1. tetragonal ordered Si<sub>0.5</sub>Ge<sub>0.5</sub>O<sub>2</sub> (#119): GGA-PBE density ρ 2.374 g/cm^3, ⟨d<sub>NN</sub>⟩ 1.635 Å, mean bond length at the Si site for 4-fold coordination 1.617 Å, mean bond length at the Ge site for 4-fold coordination 1.728 Å
2. Pb2SSe (P4/mmm), (110) surface, 12.0 Å film: GGA-PBEsol ionisation energy 4.42 eV
3. (110) D03 CoFe<sub>3</sub> surface, 8.0 Å film: r2SCAN+rVV10 WF 4.96 eV
4. trigonal PtS<sub>4</sub>Se<sub>2</sub>Sn<sub>2</sub> (#156), As-on-Se substitution (As<sub>Se</sub>) (next to 3 Pt), 1 in 8: PBE+D3(BJ) (remark: doubtful: the moment doesn't fit the electron count, so bands are partly filled on this k-mesh) theoretical energy gap between occupied and unoccupied states 0.000 eV
5. (11-20) rhombohedral ordered CdS<sub>0.5</sub>Se<sub>0.5</sub> surface (#160), 8.4 Å film: AM05 ionisation energy 5.89 eV
6. (11-20) trigonal AlLiS<sub>2</sub> surface (#156), 5.6 Å film: GGA-PBEsol conduction band minimum below the vacuum level 3.49 eV
7. tetragonal ordered W<sub>0.75</sub>Mo<sub>0.25</sub>O<sub>3</sub> (#75), neutral vacant W site (Va<sub>W</sub>) (site 3 of 3), 32-atom cell: r²SCAN maximum atom-resolved spin moment 0.292 μB
8. hexagonal ordered Hg<sub>0.5</sub>Zn<sub>0.5</sub>Se (#186): Stillinger-Weber (force field) single-crystal elastic constant C44 17.46 GPa, ν<sub>H</sub> 0.331, polycrystalline P-wave velocity 3.572 km s⁻¹, polycrystalline transverse sound velocity 1.795 km s⁻¹, θ<sub>D</sub> from elastic constants 204.3 K
9. antifluorite Ca<sub>2</sub>Si: r²SCAN ΔH<sub>f</sub> -0.54 eV/atom [experimental value: Ca2Si (Pnma): formation enthalpy -168 kJ/mol (powder, 298 K, Knudsen effusion mass spectrometry and microbalance)]
10. trigonal CaMn<sub>2</sub>Te<sub>3</sub> (#164): GGA-PBE (remark: not the ground state) density of electronic states g(E) within roughly 0.4 eV on either side of the Fermi level 0.254 states/eV per atom, electron spin polarization in an energy window around E<sub>F</sub> 7.74 %, maximum atom-resolved spin moment 4.743 μB
11. Zn2SeS (P3m1), (11-20) surface, 9.7 Å film: GGA-PBE theoretical direct gap E<sub>g</sub>,dir 2.557 eV
12. monoclinic B<sub>8</sub>CoFe<sub>6</sub>Ni (#6): revPBE density of electronic states g(E) within roughly 0.4 eV on either side of the Fermi level 0.681 states/eV per atom, electron spin polarization in an energy window around E<sub>F</sub> -55.99 %, maximum atom-resolved spin moment 1.278 μB
13. HfO2 (P42/nmc), (100) surface, 9.0 Å film: r²SCAN (remark: doubtful: it includes the strain energy of another functional's geometry) surface energy γ 1.79 J m⁻²
14. TaTe4 (P4/mcc), (110) surface, 18.8 Å film: HSEsol theoretical VBM–CBM gap 0.00 eV [experimental value: bulk TaTe4 (P4/mcc): band gap 0 eV (metallic, no gap)]
15. Li2TaNbO6 (R3), Pb substituting for Li (site 1 of 2), 1 in 8: GGA-PBE (remark: doubtful: it includes the strain energy of another functional's geometry) substitution energy 4.12 eV
16. orthorhombic ordered Hf<sub>0.25</sub>Ti<sub>0.75</sub>O<sub>2</sub> (#71), neutral vacant Ti site (Va<sub>Ti</sub>) (site 2 of 2), 36-atom cell: GGA-PBE (remark: doubtful: the cell, or its vacuum, may be too small for this result) mean outward displacement of first-shell atoms from the defect site 0.212 Å, maximum host-atom displacement Δr<sub>max</sub> 0.219 Å
17. (100) tetragonal FPSrZn surface (#129), 6.1 Å film: vdW-DF2 (remark: doubtful: it includes the strain energy of another functional's geometry) surface energy γ 0.92 J m⁻²
18. trigonal BaSi2 (P-3m1), La substituting for Ba, 1 in 9: r²SCAN density of electronic states g(E) within roughly 0.4 eV on either side of the Fermi level 0.317 states/eV per atom
19. monoclinic Hf<sub>2</sub>Si<sub>4</sub>TiV (#6), W-on-vanadium substitution (W<sub>V</sub>), 1 in 4: GGA-PBEsol density of electronic states g(E) within roughly 0.4 eV on either side of the Fermi level 0.489 states/eV per atom
20. (001) orthorhombic Mg<sub>2</sub>O<sub>3</sub>Zn surface (#71), 4.5 Å film: HSE06@PBE conduction band minimum below the vacuum level 3.28 eV
21. (11-20) hexagonal PTa surface (#187), 13.1 Å film: RPBE (remark: doubtful: it includes the strain energy of another functional's geometry) surface energy γ 2.43 J m⁻²
22. ThCr2Si2-type Co<sub>2</sub>LaP<sub>2</sub> (#139), Cl-on-P substitution (Cl<sub>P</sub>), 10% Cl: GGA-PBEsol density of electronic states g(E) within roughly 0.4 eV on either side of the Fermi level 0.794 states/eV per atom
23. B2 TiZn (Pm-3m), (110) surface, 8.8 Å film: GGA-PBE WF 4.54 eV
24. monoclinic B<sub>6</sub>CoMo<sub>6</sub>Ni (#12): MACE-MPA-0 (machine-learned potential) incompressibility 363 GPa
25. delta-AuSn (P63/mmc), (11-20) surface, 6.5 Å film: PET-MAD-S 1.6 (machine-learned potential) surface energy γ 0.73 J m⁻²
26. (110) monoclinic Mo<sub>5</sub>W<sub>2</sub> surface (#12), 4.3 Å film: GGA-PBE ⟨d<sub>NN</sub>⟩ 2.486 Å, geometric slab thickness excluding atomic radii 3.180 Å, shortest interatomic distance 2.466 Å
27. Nb2CN (Imm2), neutral N-on-C antisite, 32-atom cell, from the pure elements: PET-OMat-S (machine-learned potential) energy of formation -2.05 eV
28. tetragonal FeGa<sub>3</sub> (#136): DFT-LDA (remark: doubtful: it includes the strain energy of another functional's geometry) ΔH<sub>f</sub> -0.24 eV/atom [experimental value: formation enthalpy -99.2 kJ/mol (powder, 298 K, direct synthesis calorimetry)]
29. GeNi, (001)-cut slab, about 9 Å thick, with Al for the outermost Ge: GGA-PBEsol WF 4.08 eV
30. AlCTi<sub>2</sub> MAX phase, Zr-on-Ti substitution (Zr<sub>Ti</sub>), 1 in 16: GGA-PBEsol density of electronic states g(E) within roughly 0.4 eV on either side of the Fermi level 0.398 states/eV per atom
31. (110) cubic CaGeMg surface (#216), 4.8 Å film: WC conduction band minimum below the vacuum level 1.97 eV
32. tetragonal GeSi<sub>2</sub>Sn<sub>3</sub> (#119): PET-OMAD-S (machine-learned potential) polycrystalline transverse sound velocity 2.267 km s⁻¹, θ<sub>D</sub> from elastic constants 250.7 K